Simulation summary

When TaVO5 [P21/m] (+2.4% biaxial strain in the (001) plane) is calculated with PBEsol, the volume is 13 Å³ per atom. Experimentally, unstrained TaVO5 (Pnma) has a volume of 16.19 Å³/atom (diffraction).
We ran RPBE on a sheet of Ga2SeS (+1% biaxial strain in its plane) and found that its calculated band gap is 1.7 eV.
When CdZn2S3 [P3m1] (+1.6% biaxial strain in the (0001) plane) is calculated with mBJ, the hole mass (harmonic mean over directions) is 0.813 m_e.
When antifluorite Rb2Se is calculated with SevenNet-0 (machine-learned potential) (remark: without LO-TO splitting), the highest zone-center phonon is 76 cm⁻¹.
We ran TPSS on Ta2SSe3 [Cm] (remark: doubtful: the average over energy may be far from the value at the Fermi level itself, and can even change the other way) and found that its density of states within about 0.4 eV of the Fermi level is 0.611 states/eV per atom.
We ran LDA on Sc2GaAlO6 [P-6m2] (-2.25% uniaxial strain along [1-100], other dimensions held) and found that its calculated band gap is 3.2 eV.
We ran PBEsol on Mg5Al [P2/m] and found that its density is 1.928 g/cm³, its mean distance to the nearest neighbour is 3.019 Å, its lattice constant a is 5.346 Å, its lattice constant b is 3.184 Å, its lattice constant c is 15.03 Å and its β of the conventional cell is 90.18 °.
When WReSSe3 [P3m1] (at 4 GPa) is calculated with PBEsol, the magnetic moment is 0.0 μB per atom.
We ran r2SCAN on TiNbRu2 [Fm-3m] (at 5 GPa) and found that its volume is 15 Å³ per atom.
When ScInO2Se [P2/m] (at 20 GPa) is calculated with PBEsol, the lattice constant a is 3.944 Å, the lattice constant b is 3.262 Å, the lattice constant c is 5.764 Å, the density is 6.363 g/cm³, the mean distance to the nearest neighbour is 2.096 Å and the shortest distance from Sc to its first shell of neighbours is 1.941 Å.
When RuMoN2 [P-3m1] is calculated with MACE-MPA-0 (machine-learned potential), the lowest optical phonon at the zone centre (negative if imaginary) is -183.6 cm⁻¹.
When CuGaS2 [P3m1] is calculated with PBE (remark: doubtful: the average over energy may be far from the value at the Fermi level itself, and can even change the other way), the density of states within about 0.2 eV of the Fermi level is 0.131 states/eV per atom.